zircon-type gadolinium orthovanadate; PBE0; computed min. direct gap: 5.39 eV
AgAlTe2 (space group I-42d); r²SCAN0; computed min. direct gap: 3.10 eV; vs expt.: band gap 2.3 eV
La3CuGeSe7 (space group P63), on the r2SCAN+rVV10 structure; DD-r²SCANH with spin-orbit coupling; computed min. direct gap: 2.25 eV; vs expt.: band gap 2.0 eV (hexagonal, approximate value)
Na2Zn3Se4O12 (space group C2/c, No. 15), on the r2SCAN structure; HISS; computed min. direct gap: 5.92 eV
wurtzite-derived zinc silicon nitride, on the r2SCAN structure; HISS; computed min. direct gap: 6.10 eV
half-Heusler CdLiP, on the r2SCAN structure; CAM-B3LYP; computed min. direct gap: 3.77 eV; vs expt.: band gap 1.3 eV (half-Heusler)
CdTm2S4 thiospinel; optB88-vdW (remark: 4f levels left out); computed min. direct gap: 1.14 eV; vs expt.: band gap 2.4 eV (spinel)
In3AgK2Se6 (space group C2/c, No. 15), on the r2SCAN+rVV10 structure; CAM-B3LYP; computed min. direct gap: 4.61 eV
V3BiPb3O12 (space group Cc, No. 9), on the r2SCAN structure; HSE06; computed min. direct gap: 3.83 eV
chalcopyrite manganese germanium diarsenide; revTPSS; computed min. direct gap: 1.00 eV
Bi3(TeO6)(BO3) (space group P63); B3LYP; computed min. direct gap: 4.62 eV
SrCu2O2 (space group I41/amd), on the r2SCAN structure; DD-RSH-CAM with spin-orbit coupling; computed min. direct gap: 4.26 eV; vs expt.: optical gap 3.34 eV (at an unstated temperature, by spectroscopic ellipsometry, on a polycrystal)